DFT (PBEsol) gives tetragonal ScGaAl2N4 in P-42m, No. 111 (-4.5% strain applied along the [001] axis) a cell volume per atom of 11.5 Å3/atom.
PET-OMAD-S (machine-learned potential) predicts that rhombohedral RbLuSe2 in R-3m, No. 166 has a cell volume per atom of 28.7 Å3/atom. In experiments on it, the volume is 29.06 Å³/atom (153 K, diffraction).
PET-OMat-S (machine-learned potential) predicts that trigonal Cu3Sc3SeS5 in P31m, No. 157 has a cell volume per atom of 21.6 Å3/atom.
PET-OMAD-S (machine-learned potential) gives orthorhombic La2SeO5 in Aem2, No. 39 (P = 2 GPa) a cell volume per atom of 16.4 Å3/atom.
r2SCAN meta-GGA gives tetragonal AgAsF4 in P4/mmm, No. 123 a cell volume per atom of 13.1 Å3/atom.
PBEsol+U gives cubic MgTiF6 (magnesium fluorotitanate) in Fm-3m, No. 225 a cell volume per atom of 14.4 Å3/atom.
DFT (PBEsol) gives monoclinic IrSnSe in P2_1/c, No. 14 a cell volume per atom of 20.0 Å3/atom.
DFT (PBEsol) predicts that monoclinic AgCdAlTe3 in Cm, No. 8 has a cell volume per atom of 31.3 Å3/atom.
DFT-LDA gives rock salt titanium(IV) carbide (-0.75% strain applied along the [001] axis) a cell volume per atom of 9.6 Å3/atom. Experiment gives unstrained TiC (Fm-3m) a volume of 10.13 Å³/atom (diffraction).
HSE06 hybrid DFT predicts that tetragonal VNb2 in I4/mmm, No. 139 has a cell volume per atom of 16.3 Å3/atom.
SevenNet-0 (machine-learned potential) predicts that LuNbS4 in C2/c has a cell volume per atom of 21.3 Å3/atom.
DFT-LDA predicts that rhombohedral YSbO3 in R3m, No. 160 has a cell volume per atom of 16.8 Å3/atom.
DFT-LDA predicts that orthorhombic MgZn3Te3Se in Amm2, No. 38 has a cell volume per atom of 27.2 Å3/atom.
BLYP gives tetragonal ZrNi2Si2 in I4/mmm, No. 139 (-0.75% strain applied along the [001] axis) a cell volume per atom of 14.4 Å3/atom. Experimentally, unstrained ZrNi2Si2 (I4/mmm) has a volume of 13.61 Å³/atom (diffraction).
DFT-LDA predicts that Cu3Au-type HfPt3 has a cell volume per atom of 15.5 Å3/atom. In experiments on HfPt3 (P63/mmc), the volume is 15.83 Å³/atom (diffraction).
DFT (PBEsol) gives rhombohedral Y2B in R-3m, No. 166 a cell volume per atom of 24.1 Å3/atom.
r2SCAN meta-GGA gives rhombohedral Ca2ScTaO6 in R-3, No. 148 a cell volume per atom of 12.4 Å3/atom.
HSE06 hybrid DFT predicts that rhombohedral Ta2WB6 in R-3m, No. 166 has a cell volume per atom of 9.0 Å3/atom.
r2SCAN meta-GGA predicts that MgTaPt2 in P4/mmm has a cell volume per atom of 15.8 Å3/atom.
r2SCAN meta-GGA gives orthorhombic PtNiGeSi in Pmm2, No. 25 a cell volume per atom of 13.9 Å3/atom.
HSE06 hybrid DFT predicts that tetragonal RbF2 in I4/mmm, No. 139 has a cell volume per atom of 19.6 Å3/atom.
DFT (PBEsol) gives monoclinic CdInGaSe2Te2 in C2, No. 5 a cell volume per atom of 30.2 Å3/atom.
DFT (PBEsol) predicts that trigonal RuCu4Al3 in P3m1, No. 156 has a cell volume per atom of 13.1 Å3/atom.
r2SCAN meta-GGA gives hexagonal K2BrCl in P-6m2, No. 187 a cell volume per atom of 41.9 Å3/atom.